Be<sub>2</sub>FeRh in Fm-3m by r2SCAN meta-GGA → E<sub>f</sub> -0.34 eV atom⁻¹
LaCu3O6 in P21/c by r2SCAN meta-GGA → E<sub>f</sub> -1.42 eV atom⁻¹
cupric oxide in Cccm by HSE06 hybrid DFT → E<sub>f</sub> -0.61 eV atom⁻¹; vs experiment: CuO (monoclinic, C2/c): formation enthalpy = -157.3 kJ/mol
HfP<sub>2</sub>Se<sub>7</sub> in C2 by r2SCAN+rVV10 → E<sub>f</sub> -0.47 eV atom⁻¹
germanium carbide in P2<sub>1</sub>/m by r2SCAN+rVV10 → E<sub>f</sub> 0.11 eV atom⁻¹
F<sub>2</sub>O<sub>10</sub>Si<sub>4</sub>V<sub>3</sub> in C2/m by r2SCAN+rVV10 → E<sub>f</sub> -2.91 eV atom⁻¹
As<sub>2</sub>AuIn<sub>3</sub>Te<sub>2</sub> in P-42m by r2SCAN meta-GGA → E<sub>f</sub> -0.35 eV atom⁻¹
Ir<sub>2</sub>O<sub>7</sub>Ti in P2/m by r2SCAN+rVV10 → E<sub>f</sub> -1.57 eV atom⁻¹
HfSiY<sub>2</sub> in I4/mmm by r2SCAN meta-GGA → E<sub>f</sub> -0.46 eV atom⁻¹
InS<sub>4</sub>Ta in P1 by r2SCAN+rVV10 → E<sub>f</sub> -0.91 eV atom⁻¹
FeGe<sub>2</sub>Ni<sub>5</sub> in I4<sub>1</sub>/amd by r2SCAN meta-GGA → E<sub>f</sub> -0.16 eV atom⁻¹
HfLa<sub>2</sub>O<sub>4</sub> in Cmce by r2SCAN meta-GGA → E<sub>f</sub> -3.36 eV atom⁻¹
AlN<sub>6</sub>Ta<sub>3</sub> in Cmcm by r2SCAN meta-GGA → E<sub>f</sub> -1.23 eV atom⁻¹
ordered MnGa<sub>0.5</sub>Al<sub>0.5</sub>As<sub>2</sub>O<sub>8</sub> in C2 by HSE06 hybrid DFT → E<sub>f</sub> -1.66 eV atom⁻¹
calcium zirconium selenide in Cmcm by r2SCAN meta-GGA → E<sub>f</sub> -1.81 eV atom⁻¹
BCo<sub>7</sub>Pd<sub>2</sub> in Cmcm by r2SCAN meta-GGA → E<sub>f</sub> 0.01 eV atom⁻¹
Mn<sub>2</sub>MoO<sub>6</sub>Ta in R3 by r2SCAN+U → E<sub>f</sub> -2.43 eV atom⁻¹
AlNaTe<sub>2</sub> in C2 by r2SCAN meta-GGA → E<sub>f</sub> -0.79 eV atom⁻¹
Fe<sub>3</sub>GaIr<sub>4</sub> in P4<sub>2</sub>/mmc by r2SCAN meta-GGA → E<sub>f</sub> -0.27 eV atom⁻¹
Sr3YGaN4 in P-1, no spin by r2SCAN meta-GGA → E<sub>f</sub> -0.99 eV atom⁻¹
ScGa5As in Cm by r2SCAN meta-GGA → E<sub>f</sub> -0.39 eV atom⁻¹
lutetium oxide in R-3c by r2SCAN meta-GGA → E<sub>f</sub> -3.82 eV atom⁻¹; vs experiment: Lu2O3 (Ia-3): formation enthalpy = -1878 kJ/mol (powder, 298 K, combustion calorimetry)
La<sub>4</sub>PZn<sub>5</sub> in Pmmn by r2SCAN meta-GGA → E<sub>f</sub> -0.63 eV atom⁻¹
indium antimonide in R-3m by r2SCAN+rVV10 → E<sub>f</sub> -0.13 eV atom⁻¹; vs experiment: InSb (cubic, F-43m): formation enthalpy = -30.5 kJ/mol (298 K)
BaMoN<sub>4</sub>Zn<sub>2</sub> in Pmn2<sub>1</sub> by r2SCAN meta-GGA → E<sub>f</sub> -0.55 eV atom⁻¹
CCu<sub>2</sub>Te<sub>3</sub> in C2/m by r2SCAN+rVV10 → E<sub>f</sub> -0.02 eV atom⁻¹
magnesium oxide in P4/mmm, spin-unpolarized by r2SCAN+rVV10 → E<sub>f</sub> -2.49 eV atom⁻¹; vs experiment: MgO (Fm-3m): formation enthalpy = -601.6 kJ/mol (298 K, microcrystal)
OsSe<sub>6</sub> in C2 by r2SCAN+rVV10 → E<sub>f</sub> -0.07 eV atom⁻¹
ordered Sc<sub>0.2</sub>In<sub>0.8</sub>N in I4/m by r2SCAN meta-GGA → E<sub>f</sub> -0.35 eV atom⁻¹
CaCoGe in P4/nmm by r2SCAN meta-GGA → E<sub>f</sub> -0.43 eV atom⁻¹
Bi<sub>2</sub>IrSe<sub>5</sub> in P-1 by HSE06+D3 → E<sub>f</sub> -0.37 eV atom⁻¹
AlAs<sub>4</sub>Mn<sub>3</sub>Mo in Cm by r2SCAN+rVV10 → E<sub>f</sub> -0.31 eV atom⁻¹